Calculated properties

According to DFT (PBE), CuLaNCl (R3m) (P = 3 GPa) (remark: without LO-TO splitting) has a maximum zone-center phonon frequency (no LO-TO splitting) of 659 cm⁻¹. At the MACE-MPA-0+D3(BJ) (machine-learned potential) level, NaCsSeO4 (P-3m1) (remark: without LO-TO splitting) shows a maximum zone-center phonon frequency (no LO-TO splitting) of 878 cm⁻¹. According to PET-OMat-S (machine-learned potential), HgSe (P3221) (remark: without LO-TO splitting) has a maximum zone-center phonon frequency (no LO-TO splitting) of 217 cm⁻¹. Measurements on HgSe (F-43m) find a highest zone-centre phonon of 133 cm⁻¹ (90 K, Raman scattering). According to DFT (PBE), hexagonal WN (P-6m2) (remark: without LO-TO splitting) has a maximum zone-center phonon frequency (no LO-TO splitting) of 454 cm⁻¹. At the EAM (force field) level, MoW2Ta (P2/m) (remark: without LO-TO splitting) shows a maximum zone-center phonon frequency (no LO-TO splitting) of 243 cm⁻¹. According to DFT (PBEsol), tetragonal BaTiO3 (P4mm) (+1.6% biaxial strain in the (100) plane) (remark: without LO-TO splitting) has a maximum zone-center phonon frequency (no LO-TO splitting) of 541 cm⁻¹. In the lab, unstrained BaTiO3 (tetragonal perovskite, P4mm) shows a highest zone-centre phonon of 520 cm⁻¹ (powder, 300 K, Raman spectroscopy). At the DFT (PBE) level, cubic double perovskite TaYBa2O6 (remark: without LO-TO splitting) shows a maximum zone-center phonon frequency (no LO-TO splitting) of 795 cm⁻¹. At the DFT (PBEsol) level, GeSi2 (Imma) (P = 6 GPa) (remark: without LO-TO splitting) shows a maximum zone-center phonon frequency (no LO-TO splitting) of 531 cm⁻¹. At the MACE-MPA-0+D3(BJ) (machine-learned potential) level, CuAsBr4 (C2/m) (P = 1 GPa) (remark: without LO-TO splitting) shows a maximum zone-center phonon frequency (no LO-TO splitting) of 223 cm⁻¹. According to DFT (PBEsol), CaSrO4 (I422) (-1.5% uniaxial strain along [001]) (remark: without LO-TO splitting) has a maximum zone-center phonon frequency (no LO-TO splitting) of 880 cm⁻¹. At the MACE-MPA-0 (machine-learned potential) level, TiSiO4 (C2) (remark: without LO-TO splitting) shows a maximum zone-center phonon frequency (no LO-TO splitting) of 1099 cm⁻¹. According to PET-OMat-S (machine-learned potential), Hf2Nb (P-3m1) (remark: without LO-TO splitting) has a maximum zone-center phonon frequency (no LO-TO splitting) of 189 cm⁻¹.